First-principles data

rSCAN gives ordered Na$_{0.5}$Li$_{0.5}$S (P3m1) (+1.5% biaxial strain in the (0001) plane) a hole mass (harmonic mean over directions) of 1.533 m_e. r2SCAN meta-GGA predicts that magnesium zinc oxide (Mg$_2$ZnO$_3$) (P$\bar{3}$m1) (+1.6% uniaxial strain along [0001], other dimensions held) (remark: without LO-TO splitting) has a top optical phonon of 625 cm⁻¹. GGA-PBE predicts that PtNi$_5$ intermetallic (C2/m) has an energy of formation of -0.04 eV per atom. MACE-MPA-0 (machine-learned potential) predicts that Y$_3$Si$_6$N$_{11}$ (P4bm) (+0.5% biaxial strain in the (001) plane) has an energy relative to the unstrained cell of 0.663 meV/atom and a mean in-plane stress, positive in tension of 1.746 GPa. r2SCAN meta-GGA predicts that strontium lead hafnium oxide (Sr$_2$PbHfO$_6$) (P4/mmm) (at 8 GPa) has a computed band gap of 1.39 eV. GGA-PBE gives calcium indium oxide (Ca$_2$In$_2$O$_5$) (Ima2) (+1% biaxial strain in the (001) plane) an energy relative to the unstrained cell of 1.794 meV/atom and a mean in-plane stress, positive in tension of 1.965 GPa. GGA-PBE predicts that PdNi intermetallic (Pmmn) (spins alternating (110) planes) has a volume of 13.3 Å³ per atom. GGA-PBEsol predicts that ordered GaP$_{0.4}$As$_{0.4}$Sb$_{0.2}$ (I$\bar{4}$m2) has a mean electron mass of 0.04 electron masses. PET-OMAD-S (machine-learned potential) gives Fe2P-type Pt$_2$Ge (P$\bar{6}$2m) (+2.25% uniaxial strain along [1-100], other dimensions held) an energy relative to the unstrained cell of 5.849 meV/atom and a uniaxial stress, positive in tension of 5.156 GPa. vdW-DF predicts that barium lead hafnium oxide (BaPbHf$_2$O$_6$) (P4/mmm) (-0.8% biaxial strain in the (001) plane) (remark: doubtful) has a hole mass (harmonic mean over directions) of 1.553 m_e. PBE0 gives ScNbO4 (P-4m2) (at 9 GPa) a computed smallest direct gap of 4.341 eV. In experiments on ScNbO4 (P2/c), the optical gap is 4.8 eV (from a fit with excitons, not a Tauc plot, at room temperature, by diffuse reflectance, on a powder). GGA-PBE predicts that HfZrTi2N4 (F222) has a computed band gap of 0.00 eV. r2SCAN meta-GGA gives alpha-quartz germanium oxide a computed band gap of 4.08 eV. In experiments on GeO2 (P3121), the band gap is 6.6 eV (hexagonal, quartz type). GGA-PBE predicts that ordered BaZr$_{0.5}$Ti$_{0.5}$O$_3$ (Fm$\bar{3}$m) (-1.5% uniaxial strain along [111], other dimensions held) (remark: doubtful: the result may have an error that comes from the set-up or the analysis) has a mean electron mass of 0.62 electron masses. MACE-MPA-0 (machine-learned potential) predicts that corundum vanadium trioxide (+2.4% uniaxial strain along [0001]) (remark: doubtful: it relaxed to a cell whose proportions differ from the given one's by over 8%) has a volume of 10.7 Å³ per atom. In the lab, unstrained V2O3 (R-3c) shows a volume of 9.86 Å³/atom (diffraction). BLYP predicts that ordered In$_{0.75}$Ga$_{0.25}$P$_{0.25}$As$_{0.75}$ (R3m) has a volume of 29.4 Å³ per atom. PBEsol+D3 predicts that AlBN$_2$ (P$\bar{3}$m1) (at 3 GPa) has a computed smallest direct gap of 1.721 eV. GGA-PBE gives a two-dimensional structure of InCl (indium(I) chloride) an ionization potential of 5.23 eV. SevenNet-l3i5 (machine-learned potential) predicts that ZnGePSb (I2$_1$2$_1$2$_1$) has a shear modulus (Hill average) of 20.51 GPa and a Young's modulus (Hill average) of 54.71 GPa. SevenNet-0 (machine-learned potential) predicts that NdAuPb (P-3m1) has a volume of 28.4 Å³ per atom. PBE+D3(BJ) gives ordered AlP$_{0.25}$As$_{0.75}$ (P$\bar{4}$m2) a lowest optical phonon at the zone centre (negative if imaginary) of 83.40 cm⁻¹. r²SCAN+rVV10 gives beta-tin-type indium(III) antimonide (I$\bar{4}$m2) (+0.5% biaxial strain in the (001) plane) a density of states within about 0.2 eV of the Fermi level of 0.389 states/eV per atom and a mean Fermi velocity of 12.57 10⁵ m/s. CHGNet 0.3.0 (machine-learned potential) gives TeMoO6 (P4/mbm) (at 10 GPa) a volume of 12.7 Å³ per atom. PET-OMat-S (machine-learned potential) predicts that AlB$_3$N$_4$ (P$\bar{4}$m2) has a volume of 7.0 Å³ per atom.